First-principles data

Task: estimate the rVV10 result for triclinic SbClBr2 (space group P1, #1) (remark: doubtful: it relaxed to a cell whose proportions differ from the given one's by over 8%).
Answer: energy of formation -0.94 eV/atom

Task: estimate the SG4 result for orthorhombic Al2La3 (space group Immm, #71).
Answer: density of states within about 0.2 eV of the Fermi level 0.818 states/eV per atom, shear modulus (Hill average) 27.33 GPa, Young's modulus (Hill average) 69.21 GPa, Poisson's ratio (Hill average) 0.266, longitudinal speed of sound in a polycrystal 3.907 km/s and transverse speed of sound in a polycrystal 2.205 km/s

Q: What does HSE06+D3(BJ) give for orthorhombic InSbS3 (space group Cmc21, #36) (lattice parameters set to InAsS3 values)?
A: The lowest optical phonon at the zone centre (negative if imaginary) is 48.81 cm⁻¹.

Task: estimate the DFT (r2SCAN) result for HfO2 (space group P42/nmc) (-2.4% biaxial strain in the (100) plane).
Answer: mean electronic relative permittivity 4.778 and long-wavelength refractive index (mean over directions) 2.186
When unstrained HfO2 (phase not stated) is measured, the electronic permittivity is 4 (refractive index squared) and the refractive index is 1.95 (infrared).

Task: estimate the hybrid DFT (HSE06) result for cubic Cu3AsS4 (space group P-43m, #215) ((111) in-plane biaxial strain of +3%, no out-of-plane cell relaxation) (remark: doubtful).
Answer: calculated band gap 0.36 eV
Measurements on unstrained Cu3AsS4 (enargite, Pmn21) find a band gap of 1.3 eV.

Task: estimate the DFT (r2SCAN) result for monoclinic molybdenum(V) fluoride (space group C2/c, #15).
Answer: net moment 0.17 μB/atom

Task: estimate the hybrid DFT (HSE06) result for Rb2LiYCl6 (space group Fm-3m).
Answer: lattice constant a 10.40 Å, density 2.832 g/cm³ and mean distance to the nearest neighbour 2.804 Å
Experimentally, it has a = 10.344 Å (elpasolite (cubic K2NaAlF6 type), powder X-ray diffraction).

Q: What does DFT (PBEsol) give for D1a Ni4Mo?
A: The resistivity from phonons at 300 K (in the basal plane) is 36.12 μΩ cm, the resistivity from phonons at 300 K (along c) is 25.89 μΩ cm, the electron-phonon coupling constant λ is 0.307 and the electrons' mean free path at 300 K is 3.870 nm.
In the lab, Ni4Mo (I4/m) shows a resistivity of 48 μΩ cm (298 K).

Q: What does DFT (r2SCAN) give for tetragonal InAuLaGe2 (space group I-4m2, #119) (lattice parameters set to LaAuAgGe2 values)?
A: The resistivity times mean free path, ρλ (along c) is 7.193 10⁻¹⁶ Ω m².

Q: What does r2SCAN+D3(BJ) give for Ba2CaZn3O3S3 (space group R3) (-4.5% biaxial strain in the (0001) plane)?
A: The mean electronic relative permittivity is 4.629, the long-wavelength refractive index (mean over directions) is 2.152 and the birefringence (extraordinary less ordinary index) is -0.154.

Q: What does SCAN+rVV10 give for tetragonal AuAg2MnS4 (space group I-42m, #121) ((001) in-plane biaxial strain of +1%, no out-of-plane cell relaxation)?
A: The density of states within about 0.2 eV of the Fermi level is 0.504 states/eV per atom, the spin polarisation near the Fermi level is 48.37 % and the largest spin moment on one atom is 3.235 μB.

Q: What does DFT (PBEsol) give for hexagonal PtYP (space group P-6m2, #187)?
A: The density of states within about 0.2 eV of the Fermi level is 0.387 states/eV per atom, the mean Fermi velocity is 5.382 10⁵ m/s, the Drude plasma energy (mean over directions) is 4.289 eV, the Drude plasma energy (in the basal plane) is 4.231 eV, the Drude plasma energy (along c) is 4.402 eV and the resistivity times mean free path, ρλ (mean over directions) is 16.81 10⁻¹⁶ Ω m².

Task: estimate the DFT (PBEsol) result for tetragonal SnAgNaMgS4 (space group I-4, #82) (+2.4% [001] uniaxial strain).
Answer: volume 24.5 Å³/atom

Q: What does DFT-LDA give for hexagonal PbHgSSe (space group P63mc, #186) (remark: without LO-TO splitting)?
A: The top optical phonon is 230 cm-1.

Q: What does MACE-MPA-0 (machine-learned potential) give for RhAg (space group Pm-3m)?
A: The volume is 16.3 Å³/atom.

Task: estimate the v2-sregTM result for rhombohedral Co3Ti (space group R-3m, #166).
Answer: density of states within about 0.4 eV of the Fermi level 0.923 states/eV per atom, spin polarisation near the Fermi level -75.02 % and largest spin moment on one atom 1.152 μB